Y₂PdCd (P4/mmm)
functional: DFT (r2SCAN)
resistivity–mean free path product in the basal plane: 13.24 10⁻¹⁶ Ω m²
out-of-plane (c-axis) ρλ product: 15.54 10⁻¹⁶ Ω m²

α-Bi2O3 (P21/c), +1.6% biaxial strain in the (001) plane
functional: DFT (PBEsol)
ε(0): 34
lab value: unstrained Bi2O3 (P21/c): static permittivity = 18.2 (298 K, at 2 MHz)

NaBiHf₂O₆ (Imm2)
functional: MACE-MPA-0 (machine-learned potential)
remark: without LO-TO splitting
top zone-centre optical mode: 755 cm⁻¹

BaSbO3 (C2/m)
functional: MACE-MPA-0 (machine-learned potential)
remark: without LO-TO splitting
top zone-centre optical mode: 564 cm⁻¹
lab value: BaSbO3 (breathing-distorted cubic perovskite, Fm-3m): highest zone-centre phonon = 672 cm⁻¹ (powder, Raman scattering)

SnHg2ZnS4 (I-42m)
functional: PET-OMAD-S (machine-learned potential)
remark: doubtful: the cell is unstable against strain in DFT
elastic modulus C11: 69.26 GPa
elastic modulus C12: 60.13 GPa
elastic modulus C13: 47.76 GPa
elastic modulus C33: 51.46 GPa
elastic modulus C44: -4.68 GPa

Y₂Rh₂Cu (Immm)
functional: DFT (r2SCAN)
electronic DOS in a window of about ±0.2 eV centered on the Fermi energy: 0.509 states/eV per atom
Hill-averaged shear modulus GH: 34.48 GPa
VRH Young's modulus: 94.16 GPa
Poisson's ratio νH in the Hill approximation: 0.365
isotropic aggregate VP: 4.591 km s⁻¹
vt (polycrystal): 2.115 km s⁻¹

tetragonal zircon BVO (I4₁/amd)
functional: G0W0+BSE
exciton binding energy (lowest direct state): 0.469 eV
optical gap (lowest bright exciton): 3.655 eV
refractive index at 589 nm including excitonic effects: 2.380
lab value: BiVO4 (phase not stated): refractive index = 2.45 (single crystal, at 670 nm, mean refractive index)

MgCuO₂ (Cmme), uniaxially strained by +3% along [010], zero transverse strain
functional: DFT (r2SCAN)
lowest zone-center optical phonon frequency (negative if imaginary): 79.76 cm⁻¹

FrPtCl6 (R-3m)
functional: hybrid DFT (HSE06)
E_f: -0.8 eV atom⁻¹

lithium indium telluride (LiInTe₂) (P3̄m1), under uniaxial strain of -0.75% in the [112̄0] direction
functional: hybrid DFT (HSE06)
unit-cell edge length a: 4.234 Å
c lattice constant: 6.952 Å
mass density: 5.833 g/cm³
⟨dNN⟩: 2.980 Å
min. Li–1NN distance: 3.007 Å
longest Li–neighbour distance in the first coordination sphere: 3.016 Å
lab value: unstrained LiInTe2 (tetragonal, I-42d): density = 4.87 g/cm³

TiCu₃ (Pm3̄m)
functional: optB88-vdW
elastic modulus C12: 119.8 GPa
elastic modulus C44: 51.33 GPa
maximum spin magnetic moment on a single atom: 0.744 μB
Poisson's ratio νH in the Hill approximation: 0.408

LaSc₂Ga₃ (P4/mmm), +1.6% equibiaxial strain in (001)
functional: rev-vdW-DF2
atomic volume: 21 Å3/atom

RuNO₂F₆ (Cmmm), at a pressure of 6 GPa
functional: DFT (r2SCAN)
net magnetization: 0.3 μB per atom

ScTiMo₄ (F4̄3m)
functional: hybrid DFT (HSE06)
remark: without LO-TO splitting
top zone-centre optical mode: 334 cm⁻¹

Sr₇CaAs₄ (C2/m)
functional: DFT (r2SCAN)
highest zone-center phonon frequency of the computed cell: 209.2 cm⁻¹
alloy formation enthalpy from the I4/mmm parent compounds Sr₂As and Ca₂As: -8.464 meV/atom

Sr₂AuAs (R3̄m)
functional: DFT (PBEsol)
Hill-averaged shear modulus GH: 15.30 GPa
VRH Young's modulus: 39.17 GPa
elastic modulus C11: 70.01 GPa
elastic modulus C12: 21.79 GPa
elastic modulus C13: 29.73 GPa
elastic modulus C33: 24.98 GPa

Rh₅Pb (R32)
functional: DFT (r2SCAN)
elastic modulus C33: 344.8 GPa
elastic modulus C44: 37.37 GPa
Poisson's ratio νH in the Hill approximation: 0.384
isotropic aggregate VP: 4.742 km s⁻¹
vt (polycrystal): 2.057 km s⁻¹
Debye characteristic temperature from elastic data: 279.6 K

Co4Al3Ge (P4/mmm), -1% biaxial strain in the (001) plane
functional: DFT (r2SCAN)
atomic volume: 11 Å3/atom

cobalt digermanide (CoGe₂) (Pnnm), at the lattice parameters of IrGe₂
functional: HSE12s
remark: without LO-TO splitting
top zone-centre optical mode: 323 cm⁻¹

In2AlGaB2As6 (P1)
functional: PET-OMat-S (machine-learned potential)
remark: without LO-TO splitting
top zone-centre optical mode: 590 cm⁻¹

Ti₃MoRu₂ (Cmmm)
functional: hybrid DFT (HSE06)
electronic DOS in a window of about ±0.2 eV centered on the Fermi energy: 0.605 states/eV per atom

CsVBr₆ (C2/m)
functional: DFT (PBEsol)
remark: without LO-TO splitting
top zone-centre optical mode: 217 cm⁻¹

BaZrIr (P4/nmm)
functional: DFT (r2SCAN)
E_f: -0.6 eV atom⁻¹

HfSi₂GeO₈ (Cmm2)
functional: PET-OMat-S (machine-learned potential)
lowest zone-center optical phonon frequency (negative if imaginary): 57.87 cm⁻¹